First-principles data

Mn2CdO4 in Fddd, #70
functional: MACE-MPA-0 (machine-learned potential)
remark: doubtful
volume: 12.6 Å³ per atom

Li3PO4 in Pnma, #62, biaxial ε∥ = -3%, (001) plane
functional: MACE-MPA-0 (machine-learned potential)
volume: 9.9 Å³ per atom
measured: unstrained Li3PO4 (Pnma): volume 9.83 Å³/atom (diffraction)

ordered In0.5Ga0.5Se in I222, #23
functional: rSCAN
remark: doubtful: it includes the strain energy of another functional's geometry
formation energy: -0.51 eV per atom

LiRbO in P63/mmc, #194
functional: SCAN
formation energy: -1.48 eV per atom

wurtzite ZnTe
functional: WC
volume: 28.0 Å³ per atom
measured: volume 27.59 Å³/atom (diffraction)

W2MoS4Se2, sheet
functional: PBEsol
lattice constant a: 3.186 Å
lattice constant b: 16.54 Å
mean distance to the nearest neighbour: 2.422 Å
height between the outermost atoms: 3.299 Å

zinc-blende GaAs
functional: GW (G0W0@PBE)
calculated band gap: 0.99 eV
measured: band gap 1.4 eV (zincblende)

β-ZnNi in Pm-3m, #221, with the lattice vectors of NiMn
functional: PBE
net magnetic moment: 0.00 μB per atom

AlSc5N6 in C2/m, #12
functional: PET-OMat-S (machine-learned potential)
shear modulus (Hill average): 144.5 GPa
Young's modulus (Hill average): 348.8 GPa

Mg2HfTiO6 in I4mm
functional: PBEsol
remark: without LO-TO splitting
highest zone-center phonon frequency: 851 cm⁻¹

GeZr2O6 in C2, #5
functional: GW (G0W0@PBE)
calculated band gap: 6.46 eV

gamma′-Fe4C in Pm-3m, spins ferromagnetic
functional: PBE
lattice constant a: 3.781 Å
density: 7.232 g/cm³
mean distance to the nearest neighbour: 2.047 Å

AuCu3-type ScIn3 in Pm-3m
functional: r2SCAN
density of states within about 0.2 eV of the Fermi level: 0.465 states/eV per atom
shear modulus (Hill average): 25.25 GPa
Young's modulus (Hill average): 66.98 GPa
elastic constant C11: 102.9 GPa
elastic constant C12: 44.95 GPa
elastic constant C44: 23.04 GPa

AgLi2Sb in Cmcm, #63
functional: LDA
remark: without LO-TO splitting
highest zone-center phonon frequency: 415 cm⁻¹

Mg3S2Te in P3m1
functional: r2SCAN
mean electron effective mass: 0.26 electron masses

LiAgF2 in R-3m
functional: SevenNet-0+D3(BJ) (machine-learned potential)
formation energy: -1.95 eV per atom

PbZrNAs in P3m1, at 4 GPa
functional: PBE
density of states within about 0.2 eV of the Fermi level: 0.394 states/eV per atom
mean Fermi velocity: 7.310 10⁵ m/s

Pb2O3 in P21/c, #14, under uniaxial strain of +3.6% in the [100] direction
functional: PET-MAD-S 1.6 (machine-learned potential)
energy relative to the unstrained cell: 6.903 meV/atom
uniaxial stress, positive in tension: 3.880 GPa

Ru2CaSrO6 in P4/mmm, #123, pressurized to 8 GPa
functional: PBEsol
lattice constant a: 3.843 Å
lattice constant c: 7.683 Å
density: 6.231 g/cm³
mean distance to the nearest neighbour: 2.074 Å

TaAlSr2O6 in P4/mmm, #123, biaxial ε∥ = +1%, (001) plane
functional: PBEsol
strain normal to the (001) plane: -0.647 %

Ge3Si5C4 in Pm, -1.2% biaxial strain in the (100) plane
functional: r2SCAN
lattice constant a: 4.920 Å
lattice constant b: 2.964 Å
lattice constant c: 11.05 Å
density: 4.192 g/cm³
mean distance to the nearest neighbour: 1.923 Å
shortest distance from Si to its first shell of neighbours: 1.831 Å

ZrTa3Si4 in Pmm2
functional: revPBE
density of states within about 0.2 eV of the Fermi level: 0.465 states/eV per atom

VCrO4 in Cmmm, #65
functional: PBE
lattice constant a: 6.360 Å
lattice constant b: 6.432 Å
lattice constant c: 2.882 Å
density: 4.702 g/cm³
mean distance to the nearest neighbour: 1.916 Å
shortest distance from O to its first shell of neighbours: 1.911 Å

ordered In0.25Ga0.75As in Amm2, #38
functional: PBEsol
volume: 24.1 Å³ per atom

SnCuInAg in Pmn21, #31
functional: CHGNet 0.3.0 (machine-learned potential)
remark: doubtful: it relaxed to a cell whose proportions differ from the given one's by over 8%
volume: 20.9 Å³ per atom

PtSnSe4 in P2/m, #10
functional: PBE+D3(BJ)
mean distance from the Se site to its 3 nearest neighbours: 2.630 Å

LiO4Cl in Cmcm, #63
functional: PBEsol
formation energy: -0.68 eV per atom
measured: LiO4Cl (Pnma): formation enthalpy -380.7 kJ/mol (298 K)

GaAlPSb in P3m1
functional: PBE
volume: 25.3 Å³ per atom

ordered Cd0.5Hg0.5S in P3m1, #156, under uniaxial strain of +2% in the [0001] direction
functional: PBEsol
mean transverse strain: -0.634 %

PbSi11 in P3m1, #156
functional: PBEsol
volume: 21.3 Å³ per atom

VTaSe5 in C2/m, #12
functional: PBEsol
density: 4.146 g/cm³
mean distance to the nearest neighbour: 2.358 Å
lattice constant a: 13.25 Å
lattice constant b: 7.083 Å
lattice constant c: 12.04 Å
β of the conventional cell: 117.3 °

MnPSe3 in R-3, #148, shear strain of +4.5% between the [11-20] and [1-100] directions
functional: LDA
remark: doubtful
hole mass (harmonic mean over directions): 1.017 m_e